| compound | symmetry | case | method | remark | result | expt. |
|---|---|---|---|---|---|---|
| monoclinic HfGe3O8 | P2/m | - | r2SCAN+D3(BJ) | - | calculated widest band gap in the vicinity of the Fermi level 2.337 eV; calculated energy gap between occupied and unoccupied states 2.337 eV | - |
| zinc-blende InN | - | Au_In, substituted fraction x = 1/27 | GGA-PBEsol | - | total spin magnetic moment of the cell 2 Bohr magnetons; largest on-site spin moment 0.463 Bohr magnetons | - |
| tetragonal TaNb2Al(110) surface | P4/mmm | 4.8 Å thick | PET-MAD-S 1.6 (machine-learned potential) | - | specific surface energy 2.20 J/m² | - |
| orthorhombic Al3B2As5 | Imm2 | - | GAM | - | reciprocal of the direction-averaged inverse hole effective mass 0.209 m₀ | - |
| NiCuAl3 | - | (11-20)-oriented film, approx. thickness 8 Å, In instead of the outermost Al | HSE | - | calculated band gap E_g 0.00 eV | - |
| rhombohedral Sc4HfAl2(10-11) surface | R-3m | 4.1 Å thick | SOGGA | doubtful: it includes the strain energy of another functional's geometry | specific surface energy 1.68 J/m² | - |
| MgSc3N | P1 | S substituting for N (site 2 of 2), 1 in 6 | r²SCAN | - | energy of substitution 0.57 eV | - |
| monoclinic Cd2InAl3O8 | Cm | Au_Cd (site 2 of 2), substituted fraction x = 1/4 | r²SCAN | - | total spin magnetic moment of the cell 1 Bohr magnetons; largest on-site spin moment 0.319 Bohr magnetons | - |
| rhombohedral HfTa2Nb2 | R-3m | - | PET-MAD-S 1.6 (machine-learned potential) | - | E_form 0.01 eV/atom | - |
| WPt3Cu2 | P4/mmm | (101) surface, 8.0 Å film | r²SCAN | - | work function Φ 5.22 eV | - |
| trigonal VNbCSn | P-3m1 | - | PBEsol+DMFT | - | maximum long-time d-shell magnetic moment in the paramagnetic phase 0.208 Bohr magnetons; largest equal-time local magnetic moment of any d shell 1.817 Bohr magnetons | - |
| hexagonal Sc3Zn4Sn2 | P-62m | - | GGA-PBEsol | - | E_form -0.47 eV/atom | - |
| tetragonal CaCuO2 | P4/mmm | - | rev-vdW-DF2+U | - | DOS near E_F (about ±0.4 eV) 0.173 states/eV per atom | - |
| rhombohedral Ti2In2N | R-3m | - | r²SCAN | - | E_form -0.94 eV/atom | - |
| rhombohedral Co2Pd3 | R-3m | - | SevenNet-l3i5 (machine-learned potential) | - | E_form 0.02 eV/atom | - |
| PbTe | Cmcm | - | r²SCAN | - | cell volume per atom 35.2 A^3/atom | PbTe (Fm-3m): volume = 29.18 Å³/atom (diffraction) |